Computed values

Compound, Space group, Case, lab value, Method, Remark, Result
Cs2NiC2, P-3m1, -, -, r²SCAN+rVV10, -, bulk modulus 35 GPa
InAs (indium(III) arsenide), -, -, band gap = 0.36 eV, HSEsol, -, calculated band gap 0.4 eV
Ir8Pt2Be3Ga7, P4mm, -, -, DFT (r2SCAN), -, density 15.45 g/cm³; cohesive energy 5.50 eV/atom; states at Fermi level 0.147 per eV per atom
SnO2 (stannic oxide), Pbcn, -, "SnO2 (tetragonal, P42/mnm): band gap = 3.6 eV", hybrid DFT (HSE06), -, calculated band gap 3.1 eV
NiAlP, F-43m, -, -, DFT (r2SCAN), -, bulk modulus 149 GPa
V9Mn8Fe2, R-3m, -, -, DFT (r2SCAN), -, formation energy -0.2 eV per atom
rhombohedral mercury titanate, R3c, -, -, r²SCAN+rVV10, -, density 8.64 g/cm³; energy above competing phases 50 meV/atom; cohesive energy 5.00 eV/atom
CaY2HfSe6, Fdd2, -, -, an optimally tuned hybrid with spin-orbit coupling, -, calculated band gap 2.2 eV
Zr3NiSi3, Pnma, no spin, -, DFT (r2SCAN), -, formation energy -0.7 eV per atom
Bi2OF4, Cmcm, -, -, r²SCAN+rVV10, -, bulk modulus 105 GPa
Sr5Te2S3, R-3m, -, -, r²SCAN+rVV10, -, calculated band gap 1.6 eV
Lu6CoV5O24, I-4, -, -, r²SCAN+U, -, calculated band gap 0.7 eV
PtRuTe4, P2_1/c, (001) surface plane, -, r²SCAN+rVV10, -, surface energy 0.6 J/m²
Pt19Ag6Au5B4, P1, (001) surface plane, -, RPBE, -, adsorption energy of C by RPBE 3.37 eV; adsorption energy of CH3 by RPBE 0.66 eV; adsorption energy of C less that of CH3 by RPBE 2.71 eV
La5RhTe4, R-3m, -, -, r²SCAN+rVV10, -, bulk modulus 59 GPa
MoB2 (molybdenum diboride), P6_3/mmc, (10-10) surface plane, -, DFT (r2SCAN), -, work function 4.4 eV
Cu4Hf3O8, R-3m, -, -, "the study of doping limits (r²SCAN, against HSE06's band edges)", -, p-type doping limit above the valence-band top 1.07 eV; n-type doping limit below the conduction-band bottom 2.43 eV
Gd2MoO6, C2/c, -, -, r²SCAN+rVV10, -, formation energy -3.2 eV per atom
MgV2O4, I41/amd, (121) surface, -, DFT (r2SCAN), may be polar, surface energy 1.7 J/m²
stibioclaudetite (SbAsO3), P21/c, -, -, r²SCAN+rVV10, -, bulk modulus 24 GPa
Bi3GeVMoO12, P1, (021) surface plane, -, DFT (r2SCAN), -, surface energy 0.5 J/m²
TlBi15O8F32, P1, -, -, r²SCAN+rVV10, -, density 8.81 g/cm³; energy above competing phases 16 meV/atom; cohesive energy 3.99 eV/atom
Cu3Nb4O12, Im-3, "neutral oxygen vacancy, O-rich limit", -, DFT (r2SCAN), -, formation energy 4.3 eV
Ba2BiInO6, Fm-3m, -, -, DFT (r2SCAN), -, shear modulus 80 GPa; Young's modulus 200 GPa